Calculated properties

At the PBEsol level, WSnTeSe₃ (space group C2/m) shows a volume of 27.2 Å^3/atom.

At the PBE level, Al_{Hg} in Cd₃HgS₂Se₂ (space group Pm) (1 in 4) shows a length of lattice vector a of 7.001 angstrom, a lattice parameter b of 4.312 angstrom, a lattice constant c of 7.414 angstrom, a mean distance between the dopant and its 4 nearest neighbours of 2.355 angstrom and a relative change in volume per atom of -0.698 %.

According to PBE, a 2D sheet of Na₂ReIBr₅ (remark: doubtful: it includes the strain energy of another functional's geometry) has a formation enthalpy of -0.90 eV per atom.

At the PBEsol level, a sheet of HfNCl (space group R-3m) (1 layer) shows an ionisation energy of 6.69 eV.

According to PBE, diiron silicide (space group P3̄m1) has a volume of 10.9 Å^3/atom.

At the LAK level, WC-type tantalum monocarbide shows a near-Fermi-level density of states (DOS, window half-width ≈ 0.4 eV) of 0.740 states/eV per atom.

At the PBE+D3 level, GaAl₂N₃ (space group Cm) shows a theoretical VBM–CBM gap of 3.19 eV. Experimentally, GaAl2N3 (alloy, P63mc) has a band gap of 4.87 eV (film, optical transmittance and reflectance).

According to Stillinger-Weber (force field), a sheet of WMoTe3Se has a ΔE_mix vs. isostructural 2D WMoSe₄ and 2D WMoTe₄ of 43.19 meV per atom.

At the PET-OMat-S+D3(BJ) (machine-learned potential) level, paraguanajuatite (bismuth triselenide) shows a formation enthalpy of -0.39 eV per atom. In experiments on it, the formation enthalpy is -140.2 kJ/mol.

According to PBE0, MgCdB4H16 (space group Cmm2) (remark: doubtful: it includes the strain energy of another functional's geometry) has a ΔE_mix vs. P42nm MgB₂H₈ and P42nm CdB₂H₈ of 0.363 meV per atom.

At the LDA level, a 2D sheet of ordered NiSe₀.₅Te₀.₅ (space group P4mm) (2 layers) shows a cleavage energy of 0.62 J/m^2.

According to PBE, the (11-20) surface of MoP (space group P-6m2) (11.4 Å film) has a near-Fermi-level density of states (DOS, window half-width ≈ 0.2 eV) of 0.719 states/eV per atom.

According to MACE-MPA-0 (machine-learned potential), Mn substituting for Fe in FeAs2 (space group Pnnm) (1 in 8) has an energy of substitution of 0.13 eV.

According to PBE, Cd₁₀SeSTe₈ (space group Pm) (remark: doubtful: it includes the strain energy of another functional's geometry) has a formation enthalpy of -0.56 eV per atom.

According to PET-MAD-S 1.6 (machine-learned potential), In₂Ga₂SbP₃ (space group Fmm2) has a VRH shear modulus G of 34.87 GPa, a Young's modulus (Voigt–Reuss–Hill average) of 88.29 GPa, a maximum zone-centre vibrational frequency of the computational cell of 339.8 1/cm, a ΔE_mix vs. P4̄m2 InGaSb₂ and P4̄m2 InGaP₂ of 40.59 meV per atom, a Poisson's ratio (Hill) of 0.266 and an empirically predicted hardness H_V of 5.266 GPa.

According to HSE06, the ordered Hg₀.₅Zn₀.₅Te (112̄0) surface (space group R3m) (8.9 Å film) has a conduction band minimum below the vacuum level of 3.68 eV.